First-principles data

Sb2Ga2S5Se [C2] by HSE06 hybrid DFT => calculated E$_{gap}$ 1.99 eV
InGa$_{2}$BAs$_{4}$ [R3m], -2.4% biaxial strain in the (0001) plane, other dimensions held by optB86b-vdW => calculated E$_{gap}$ 0.00 eV
AuAl [P6$_{3}$/mmc], on the lattice of AuSn by HSE06 hybrid DFT => calculated E$_{gap}$ 0.00 eV; vs measured: unstrained AuAl (monoclinic B31, P21/m): band gap = 0 eV (metallic, no gap)
In$_{2}$AlGa$_{2}$P$_{4}$As [Cm] by r2SCAN meta-GGA => calculated E$_{gap}$ 1.52 eV
2H-barium nickelate, +3% biaxial strain in the (0001) plane, other dimensions held by DFT (PBEsol) => calculated E$_{gap}$ 1.14 eV
Al$_{4}$PAs$_{3}$ [Pmm2] by HSE06 hybrid DFT => calculated E$_{gap}$ 1.99 eV
Sc$_{2}$MoAlGa$_{2}$ [C2/m] by r2SCAN meta-GGA => calculated E$_{gap}$ 0.00 eV
bcc molybdenum, -3% uniaxial strain along [001] by PBEsol+DMFT => calculated E$_{gap}$ 0.00 eV; vs measured: unstrained Mo (Im-3m): band gap = 0 eV (a metal, no gap)
SiSSe [Ima2], at 8 GPa by rVV10 => calculated E$_{gap}$ 1.26 eV
Co$_{2}$PdPt$_{5}$ [I4/mmm] by r2SCAN+rVV10 => calculated E$_{gap}$ 0.00 eV
Ag$_{2}$Cu$_{2}$InSn [I4mm] by DFT-LDA => calculated E$_{gap}$ 0.00 eV
LaAg$_{2}$Si$_{2}$ [I4/mmm] by HSE06 hybrid DFT => calculated E$_{gap}$ 0.00 eV
CsRbTe [P4/nmm], +3% biaxial strain in the (001) plane by PBEsol+D3(BJ)-ATM => calculated E$_{gap}$ 1.91 eV
GaAlTe3 [Cmc21] by HSE06+D3(BJ) => calculated E$_{gap}$ 1.14 eV
RaBe$_{2}$P$_{2}$ [I4/mmm] by HSE06 hybrid DFT => calculated E$_{gap}$ 0.95 eV
LaAlPAs [Cc], on the lattice of InAlPAs by rev-vdW-DF2 => calculated E$_{gap}$ 0.39 eV
In$_{2}$GaP$_{2}$Sb [I$\bar{4}$m2], at 2 GPa by evGW0@r2SCAN => calculated E$_{gap}$ 1.03 eV
PbSi2Ge3 [P3m1] by HSE06 hybrid DFT => calculated E$_{gap}$ 0.00 eV
InGaN$_{2}$ [R$\bar{3}$m], +0.8% biaxial strain in the (10-10) plane by LAK => calculated E$_{gap}$ 1.27 eV; vs measured: In0.5Ga0.5N (alloy, wurtzite, P63mc): band gap = 1.75 eV (film, 295 K, optical absorption)
YPb$_{2}$SbO$_{6}$ [C2/m] by vdW-DF2 => calculated E$_{gap}$ 2.34 eV
KAgO$_{2}$ [C2/c] by r2SCAN+D4 => calculated E$_{gap}$ 1.57 eV
1T-tantalum diselenide, +0.8% uniaxial strain along [11-20] by rev-vdW-DF2 => calculated E$_{gap}$ 0.00 eV; vs measured: unstrained TaSe2 (P63/mmc): band gap = 0 eV (a metal, no gap)
Cs$_{3}$RbTe$_{4}$ [Pm] by LAK => calculated E$_{gap}$ 1.43 eV
Hf$_{2}$IrRh [Fm$\bar{3}$m] by HSE06 hybrid DFT => calculated E$_{gap}$ 0.00 eV